Calculated properties

| crystal | space group | case | lab value | theory | remark | result |
|---|---|---|---|---|---|---|
| ScAlO3 | R3c | (11-20) surface, 10.1 Å film | - | r2SCAN | - | surface energy 1.71 J/m² |
| GeSiO4 | No. 4 | (001) face, d_slab = 7.0 Å | - | LDA | - | computed band gap 2.69 eV |
| Ga4TeSeS2 | P3m1 | - | - | PBE+D3(BJ) | - | lattice constant a 3.777 Å; lattice constant c 15.94 Å |
| NiCoMn | No. 156 | (11-20) face, d_slab = 4.9 Å | - | PBEsol | doubtful | density of states within about 0.2 eV of the Fermi level 1.330 states/eV per atom; spin polarisation near the Fermi level -35.88 %; largest spin moment on one atom 3.094 μB |
| YLaO3 | No. 156 | (11-20) face, d_slab = 3.8 Å | - | PBE0@PBE | - | electron affinity 0.90 eV |
| WMo3O12 | Pm | P substituting for O (site 4 of 12), 2.08% P | - | rVV10 | - | net spin moment of the cell 1 μB; largest spin moment on one atom 0.264 μB |
| C1b SnPtMn | - | - | ordered moment = 3.52 μB (cubic half-Heusler, for Mn, 2 K, powder neutron diffraction) | r2SCAN | - | density of states within about 0.4 eV of the Fermi level 0.514 states/eV per atom; spin polarisation near the Fermi level -18.96 %; largest spin moment on one atom 4.073 μB |
| AlIn2SbAs2 | No. 119 | neutral aluminum antisite on the antimony site, biaxially strained by -3% in the (001) plane (ordered-cell indices), supercell of 30 atoms, chemical potentials of the pure elements | - | PBE | doubtful | defect formation energy 1.11 eV |
| Ge2Sb4SeTe7 | No. 8 | nanosheet, 2-layer slab | - | r2SCAN+rVV10 | - | cleavage energy 0.34 J/m² |
| AlIn2N3 | No. 156 | carbon on the nitrogen site (site 1 of 6), 16.7% C doping | - | HSE06 | doubtful | net spin moment of the cell 0.360 μB; largest spin moment on one atom 0.119 μB |
| CuCo2 | No. 10 | (001) face, d_slab = 6.1 Å | - | r2SCAN+rVV10 | - | net moment 1.21 μB per atom |
| Ga2NiS4 | - | nanosheet | - | r2SCAN | - | ionization potential 4.89 eV |
| rutile TiO2 | - | - | band gap = 3.05 eV (rutile) | HSE06 | - | computed widest gap near the Fermi level 3.321 eV; computed gap between filled and empty levels 3.321 eV |
| L12 FeNi3 | - | (111) face, d_slab = 4.1 Å | - | vdW-DF-C09 | - | work function 5.00 eV |
| Co | - | (0001) film, about 10 Å thick | - | PBEsol | - | net moment 1.61 μB per atom |
| WVN2 | No. 44 | - | - | r2SCAN | - | density of states within about 0.2 eV of the Fermi level 0.517 states/eV per atom; mean Fermi velocity 3.924 10⁵ m/s |